DFT (r2SCAN) run on α-tellurium dioxide, +1% biaxial strain in the (001) plane finished: electron effective mass = 0.98 electron masses
hybrid DFT (HSE06) run on SrY2S3 in P-3m1, started as P-3m1 (form 2) finished: computed band gap = 0.00 eV
DFT (LDA) run on Pb3Cu2O5 in Immm finished: density of states within about 0.2 eV of the Fermi level = 0.269 states/eV per atom
GLLB-SC run on ordered BeS0.5Se0.5 in I-42d, -3% biaxial strain in the (100) plane, other dimensions held finished: computed band gap = 4.04 eV
DFT (PBEsol) run on LiInGa4Se8 in P-42m finished: hole mass (harmonic mean over directions) = 1.121 m_e
hybrid DFT (HSE06) run on MnFeCo3Ni3 in Cccm, +2% biaxial strain in the (001) plane finished: density of states within about 0.4 eV of the Fermi level = 0.255 states/eV per atom, spin polarisation near the Fermi level = -15.41 %, largest spin moment on one atom = 3.859 μB
DFT (r2SCAN) run on HfAu5Zn4 in P4/mmm, +1% biaxial strain in the (001) plane finished: lattice constant a = 3.176 Å, lattice constant c = 16.27 Å, density = 14.42 g/cm³, mean distance to the nearest neighbour = 2.756 Å, shortest distance from Zn to its first shell of neighbours = 2.735 Å, longest distance from Zn to its first shell of neighbours = 2.756 Å
GLLB-SC run on ordered Rb1.5K0.5ZnPb in Pm, -2.25% biaxial strain in the (001) plane finished: electron effective mass = 0.53 electron masses
PBE0@PBE run on demicheleite-(Br) (bismuth sulfide bromide) in Pnma finished: computed smallest direct gap = 3.498 eV; vs lab value: BiSBr (Pnma): smallest direct gap 2.03 eV (film, photothermal deflection spectroscopy)
DFT (r2SCAN) run on TiGeO4 in I41/amd finished: shear modulus (Hill average) = 75.48 GPa, Young's modulus (Hill average) = 203.8 GPa, elastic constant C11 = 345.2 GPa, elastic constant C12 = 156.2 GPa, elastic constant C13 = 169.5 GPa
MACE-MPA-0 (machine-learned potential) run on W4GaGeC2 in P-6m2 finished: elastic constant C44 = 96.51 GPa, Poisson's ratio (Hill average) = 0.332, longitudinal speed of sound in a polycrystal = 4.791 km/s, transverse speed of sound in a polycrystal = 2.404 km/s, elastic Debye temperature = 341.0 K
DFT (r2SCAN) run on YInIr2O7 in Imma finished: bulk modulus = 218 GPa
DFT (LDA) run on ZrPd6Bi in P4/mmm (remark: doubtful: it includes the strain energy of another functional's geometry) finished: formation energy = -0.53 eV per atom
WC run on YRhH6 in R-3m, -3% uniaxial strain along [0001] finished: volume = 7.8 Å³ per atom
HSE06+D3(BJ) run on C2H12F6N6Ti in C2/m, at 8 GPa finished: volume = 7.3 Å³ per atom
M11-L run on Cr4BC in I422, +0.8% biaxial strain in the (001) plane finished: density of states within about 0.2 eV of the Fermi level = 0.743 states/eV per atom